DFT results

tetragonal K2MgH4 in I4/mmm, O at the H position (O_H) (2-fold site), under +3.6% of biaxial strain in the (001) plane, 12.5% O by DFT-PBEsol → lattice constant a 4.135 Å, cell parameter along the c axis 13.12 Å, average of the 2 shortest interatomic distances from the doping site 1.946 Å, ΔV_atom/V_atom -0.371 %
monoclinic AuAlC2N4 in C2/m, neutral interstitial Al (Al_i), 24-atom cell, from the pure elements by MACE-MPA-0+D3(BJ) (machine-learned potential) → defect formation energy 0.31 eV
(0001)-oriented hcp silver surface in P63/mmc, 9.5 Å film by SCC-DFTB (tight binding) → calculated band gap 0.00 eV [experimental value: bulk Ag (Fm-3m): band gap 0 eV (a metal, no gap)]
low-cristobalite gallium phosphate by GLLB-SC → calculated band gap 8.00 eV [experimental value: GaPO4 (P3121): band gap 7.1 eV]
calcite calcium carbonate in R-3c, neutral Li interstitial (Li_i), 40-atom cell, from the pure elements by DFT (LDA) (remark: doubtful: it includes the strain energy of another functional's geometry) → defect formation energy 0.78 eV
(111)-oriented Cu3Au-type Cu3Pt surface, 4.3 Å film by PW91 (remark: doubtful: it includes the strain energy of another functional's geometry) → surface energy per unit area 1.43 J/m2
monoclinic Ti6Si6C11As in Cm, close pair by PET-OMat-S (machine-learned potential) → binding energy E_b of the defect pair (negative for attraction) -0.619 eV
zinc-blende Sn0.5Ge0.5, B at the Sn position (B_Sn), 1 in 16 by DFT-PBEsol → lattice constant a 6.021 Å, average of the 4 shortest interatomic distances from the doping site 2.145 Å, ΔV_atom/V_atom -4.620 %
monoclinic ordered Sc0.75In0.25N in C2/m by DFT-r2SCAN → electron effective mass 0.38 m₀
HfTiSi2 in Pmn21, (100) surface, 5.5 Å film by PW91 (remark: doubtful: it includes the strain energy of another functional's geometry) → surface energy per unit area 1.83 J/m2
(110)-oriented monoclinic CoNbO4 surface in C2/m, 3.6 Å film by DFT-PBEsol → EA 5.47 eV
tetragonal tungsten trisulfide (WS3) in P4/ncc, ultrathin sheet, 1 layer by r²SCAN+D3(BJ) → calculated E_g (direct) 1.292 eV
(010)-oriented orthorhombic PtNiSi2 surface in Pmn21, 10.8 Å film by DFT-PBEsol → workfunction 4.94 eV
tetragonal SrGa4 in I4/mmm by DFT (LDA) → average DOS within approximately ±0.4 eV of the Fermi level 0.246 states/eV per atom
(11-20)-oriented rhombohedral ordered In0.5Ga0.5P0.5Sb0.5 surface in R3m, 4.3 Å film by DFT-PBE → ionization potential 5.20 eV
MgZnO2 in I41/amd, (001) surface, 8.6 Å film by DFT (LDA) → EA 3.81 eV